First-principles data

Crystal, Symmetry, System, Method, Remark, Result, lab value
antimony(III) bromide, P-1, at 4 GPa, HSE06+D3(BJ), -, lowest optical phonon at the zone centre (negative if imaginary) -37.38 cm⁻¹, -
ordered NiTe0.25S0.75, Pm, under uniaxial strain of +1.5% in the [100] direction, rVV10, without LO-TO splitting, highest zone-center phonon frequency 334 cm⁻¹, -
D019 SnNi3, -, -, BEEF-vdW, -, volume 13.2 Å³ per atom, volume = 12.89 Å³/atom (diffraction)
potassium palladium platinum sulfide (K4PdPtS4), Cm, -, r2SCAN, doubtful, mean electron effective mass 0.96 electron masses, -
silicon monophosphide, R-3m, at 3 GPa, PBEsol+D3(BJ), -, lowest optical phonon at the zone centre (negative if imaginary) 99.55 cm⁻¹, -
SrBaCsFrF6, F-43m, -, r2SCAN, -, formation energy -3.61 eV per atom, -
lead bismuth oxide (PbBi2O4), R-3m, -, DD-r2SCANH, -, calculated band gap 3.24 eV, -
Ga4C2SSe, I-4, -, PBEsol, -, formation energy -0.13 eV per atom, -
NaGeAs, R3m, -, PBEsol, doubtful: the gap is so narrow that the bands may be inverted, hole mass (harmonic mean over directions) 0.361 m_e, -
TaNb3Ni2, Amm2, -, PBEsol, -, bulk modulus 204 GPa, -
magnesium strontium sulfide (Mg2SrS3), P-3m1, -, r2SCAN, -, mean electron effective mass 0.48 electron masses, -
InB4NAs4, R3m, -, r2SCAN, -, volume 14.2 Å³ per atom, -
Tl3AsSe3, R3m, -, r2SCAN, -, lowest optical phonon at the zone centre (negative if imaginary) 18.97 cm⁻¹, -
Ta-Ti-Ni-Al compound TaTi2Ni6Al3, Immm, -, MACE-MPA-0 (machine-learned potential), -, bulk modulus 167 GPa, -
Mg-Al-In compound MgAlIn2, I-4m2, (001) plane strained biaxially by +1.5%, LDA, doubtful, energy relative to the unstrained cell 1.962 meV/atom, -
La-Mg-Ni-Ga compound LaMgNi2Ga2, P-3m1, at 9 GPa, HSE06, -, calculated band gap 0.00 eV, -
Al2GeTe, I-42d, -, LDA, -, volume 26.0 Å³ per atom, -
calcium iron copper oxide (Ca3Fe2CuO6), C2/m, -, PBEsol, -, energy of mixing from CaCuO2 and CaFeO2 in the P4/mmm structure -6.252 meV/atom; Poisson's ratio (Hill average) 0.279; longitudinal speed of sound in a polycrystal 6.438 km/s; transverse speed of sound in a polycrystal 3.567 km/s; elastic Debye temperature 525.7 K, -
KB2SbO6, R-3, -, SevenNet-l3i5 (machine-learned potential), -, formation energy -2.05 eV per atom, -
wurtzite GaN, P63mc, +6.75% shear strain between [1-100] and [11-20], r2SCAN, without LO-TO splitting, highest zone-center phonon frequency 696 cm⁻¹, "unstrained GaN (P63mc): highest zone-centre phonon = 692 cm⁻¹ (300 K, inelastic x-ray scattering)"
BaGeF6, R-3, -, HSE06, -, volume 18.5 Å³ per atom, BaGeF6 (R-3m): volume = 13.63 Å³/atom (diffraction)
NbZrTa4C2N4, Cm, -, r2SCAN, -, density 11.41 g/cm³; mean distance to the nearest neighbour 2.098 Å; lattice constant a 10.45 Å; lattice constant b 5.920 Å; lattice constant c 5.341 Å; β of the conventional cell 119.5 °, -
LiNaSeO4, I-4, -, SevenNet-l3i5 (machine-learned potential), -, shear modulus (Hill average) 11.17 GPa; Young's modulus (Hill average) 29.93 GPa; elastic constant C11 47.76 GPa; elastic constant C12 24.10 GPa; elastic constant C13 25.55 GPa; elastic constant C33 35.93 GPa, -
strontium platinum hydride (Sr2PtH4), I4/mmm, -, PBEsol, -, lowest optical phonon at the zone centre (negative if imaginary) 85.68 cm⁻¹, -